Calculated properties

Within MS-PBEl, MgYAu2Cd2 [P-3m1] (+1.5% biaxial strain in the (0001) plane, other dimensions held) is found to have a density of states within about 0.2 eV of the Fermi level of 0.454 states/eV per atom, an energy relative to the unstrained cell of 6.623 meV/atom and a mean in-plane stress, positive in tension of 3.303 GPa. Zn2ZrO4 [No. 74] was studied in DFT (PBEsol), where its hole mass (harmonic mean over directions) equals 1.399 m_e, its shear modulus (Hill average) equals 55.69 GPa, its Young's modulus (Hill average) equals 149.2 GPa, its Poisson's ratio (Hill average) equals 0.340 and its longitudinal speed of sound in a polycrystal equals 6.318 km/s. Mg4BrClI6 [No. 8] was studied in rVV10, where its computed band gap equals 3.11 eV. Within WC, K2NaLiSSe [Pmm2] (-1% biaxial strain in the (100) plane) is found to have a volume of 24.5 Å³ per atom. GeTiO4 [No. 65] was studied in HSE06 hybrid DFT, where its computed band gap equals 2.88 eV. Within GLLB-SC, Ca6ZrSe8 [No. 225] ((001) in-plane biaxial strain of -1.5%) is found to have a computed smallest direct gap of 3.192 eV. KTlPb2Cl6 [No. 146] ((10-10) in-plane biaxial strain of +2%) was studied in DFT (PBEsol), where its energy relative to the unstrained cell equals 1.617 meV/atom and its mean in-plane stress, positive in tension equals 0.401 GPa. Within r2SCAN meta-GGA, Pb2Hg2Zn3Te7 [No. 160] is found to have a computed smallest direct gap of 1.039 eV. KNa2LaI6 [R3] was studied in WC, where its computed smallest direct gap equals 3.144 eV. Within DFT (PBEsol), zirconium monogermanide [No. 225] is found to have a density of states within about 0.2 eV of the Fermi level of 0.251 states/eV per atom, a mean Fermi velocity of 4.680 10⁵ m/s, a shear modulus (Hill average) of 50.42 GPa, a Young's modulus (Hill average) of 132.7 GPa, an elastic constant C11 of 289.1 GPa and an elastic constant C12 of 35.76 GPa. Within WC, α-GeTe [R3m] is found to have a computed smallest direct gap of 0.531 eV. Within r²SCANh, Na3Ag2AuF6 [C2/m] is found to have a computed band gap of 3.18 eV. Within PET-OMat-S (machine-learned potential), MgZrPdAl [No. 216] is found to have a shear modulus (Hill average) of 37.05 GPa, a Young's modulus (Hill average) of 98.81 GPa, an elastic constant C11 of 121.0 GPa, an elastic constant C12 of 87.93 GPa, an elastic constant C44 of 63.04 GPa and a Poisson's ratio (Hill average) of 0.334. Sc2Pt2Zn [No. 12] was studied in DFT (PBEsol), where its density of states within about 0.4 eV of the Fermi level equals 0.626 states/eV per atom and its highest zone-centre vibration of the computed cell equals 272.2 cm⁻¹. Within MACE-MPA-0 (machine-learned potential), Pb4CdSe2Te3 [R3m] is found to have a formation energy of -0.45 eV per atom. Within GFN1-xTB (tight binding), wurtzite beryllium telluride is found to have a volume of 21.4 Å³ per atom. In4SnS3 [No. 139] (at the lattice parameters of In4GeS3) was studied in DFT (PBEsol), where its density of states within about 0.2 eV of the Fermi level equals 0.249 states/eV per atom. Within DFT (PBEsol), TiCr5 [C2/m] (-1.6% biaxial strain in the (010) plane) is found to have a lowest optical phonon at the zone centre (negative if imaginary) of 227.6 cm⁻¹. Within DFT (PBEsol), Ga3Al2BP6 [No. 156] is found to have a transverse speed of sound in a polycrystal of 3.951 km/s and an elastic Debye temperature of 491.6 K. Within PBEsol+D3(BJ), γ-Sr2GeSe4 is found to have a formation energy of -1.32 eV per atom. Au3Cd [No. 221] was studied in HSE06 hybrid DFT, where its density of states within about 0.2 eV of the Fermi level equals 0.294 states/eV per atom. Within WC, MgZn2O3 [No. 139] (at a pressure of 4.5 GPa) is found to have a computed band gap of 1.61 eV. Experiment gives MgZn2O3 (alloy, P63mc) a band gap of 3.99 eV (film, optical transmission). ScTaP2 [No. 166] was studied in optB88-vdW (remark: without LO-TO splitting), where its highest zone-center phonon frequency equals 371 cm⁻¹. CSi9 [No. 44] was studied in PET-OMAD-S (machine-learned potential) (remark: without LO-TO splitting), where its highest zone-center phonon frequency equals 720 cm⁻¹. Within DFT (PBEsol), GeSn2SiO8 [No. 35] (remark: without LO-TO splitting) is found to have a highest zone-center phonon frequency of 810 cm⁻¹. Within r2SCAN meta-GGA, Si3C2Sn [Cm] is found to have a volume of 15.8 Å³ per atom. NaIrS2 [No. 160] was studied in DFT-LDA, where its volume equals 17.4 Å³ per atom. Within PET-MAD-S 1.6 (machine-learned potential), BaRhAg2 [No. 160] is found to have a formation energy of -0.13 eV per atom. Within r2SCAN meta-GGA, Ga6ScAlO12 [No. 148] (remark: doubtful) is found to have a hole mass (harmonic mean over directions) of 2.327 m_e. Within r2SCAN meta-GGA, MoWO6 [Pma2] is found to have a highest zone-centre vibration of the computed cell of 1038 cm⁻¹. Within DFT (PBEsol), Cs2TeCl4I2 [No. 139] (at a pressure of 3 GPa) is found to have a volume of 30.8 Å³ per atom. ordered Ge0.25Si0.75C [No. 115] (ε_[001] = +3%, uniaxial) was studied in DFT (PBEsol) (remark: without LO-TO splitting), where its highest zone-center phonon frequency equals 881 cm⁻¹.